Computed values

Formula, Symmetry, System, Method, Remark, Volume [Å³ per atom], measured
AlNi, R-3m, +1.5% (0001) biaxial strain, PBE, -, 12.9, unstrained AlNi (Pm-3m): volume 11.96 Å³/atom (diffraction)
vacancy-ordered double perovskite Rb2SnCl6, -, -, PBEsol, -, 29.0, volume 28.94 Å³/atom (diffraction)
SiO2, Pccn, -0.8% (100) biaxial strain, non-SCC DFTB (tight binding), -, 12.9, unstrained SiO2 (P3221): volume 12.56 Å³/atom (diffraction)
Sc2InAlO6, R3, -, PBE, -, 11.3, -
Mn2FePt, P4/mmm, -, PBE, -, 13.0, -
ordered Ta0.5Nb0.5C, P-6m2, P-6m2 atomic arrangement with 33% mixed pairs, MACE-MPA-0 (machine-learned potential), -, 13.2, -
Pb2ZnSe2Te, Immm, -, PET-OMat-S (machine-learned potential), -, 27.8, -
rock-salt HfN, Fm-3m, -, PBE, -, 11.8, volume 11.53 Å³/atom (diffraction)
antiperovskite Sc3InN, Pm-3m, -4.5% biaxial strain in the (001) plane, PET-MAD-S 1.6 (machine-learned potential), -, 16.6, unstrained Sc3InN (Pm-3m): volume 17.60 Å³/atom (diffraction)
ordered Hg0.5Cd0.5Se, P3m1, pressurized to 4 GPa, rev-vdW-DF2, -, 28.1, -
Al3PAs2, C222, -, PET-OMat-S (machine-learned potential), -, 22.6, -
BiInO3, C2/m, -, SevenNet-0 (machine-learned potential), -, 15.4, BiInO3 (Pna21): volume 13.99 Å³/atom (diffraction)
YSc2In2N5, I4/mmm, -, r2SCAN, -, 12.7, -
L12 Fe3Al, Pm-3m, -, PBEsol, -, 11.7, -
Sn4S2TeSe, Pm, pressurized to 3 GPa, PBEsol, -, 24.6, -
LaNiGa2, Cmmm, pressurized to 12 GPa, PET-OMAD-S (machine-learned potential), -, 17.1, -
ordered In0.25Ga0.75As, Cc, -, PBEsol, -, 24.2, -
Cd5SSe2Te2, R3m, -, PBEsol, -, 29.7, -
Ni2Ti4O9F2, C2/m, -, PBE+U, -, 13.6, -
Ni2B2O5, P-1, -, PBE+U, -, 9.6, -
NbMoGe2Si2, F222, -, LDA, -, 14.4, -
LaFeAl2O6, Fm-3m, -, RPBE, not the ground state, 10.8, -
Mn3Co2Ni, Cmmm, -, PET-OMat-S (machine-learned potential), -, 11.9, -
Al6P3As2Sb, P3m1, -, rSCAN, -, 22.6, -
zinc-blende InSb, F-43m, -, PBEsol, -, 34.7, volume 34.12 Å³/atom (diffraction)
SrSc2ZrO6, R32, -, rigid-ion Morse (force field), -, 12.8, -
ZrTaPtZn, P4mm, -, PBEsol, -, 17.0, -
BaSrTi2O6, Pm, -, CHGNet 0.3.0 (machine-learned potential), -, 13.0, -
BaInBi, P6_3/mmc, -, MACE-MPA-0 (machine-learned potential), -, 38.6, -
Cs2PbZnBr6, Pmm2, -, r2SCAN, -, 37.1, -
Sn3GeO8, C2/m, -, CHGNet 0.3.0+D3(BJ) (machine-learned potential), -, 11.7, -
YScBN3, P3m1, -, PET-MAD-S 1.6 (machine-learned potential), -, 10.5, -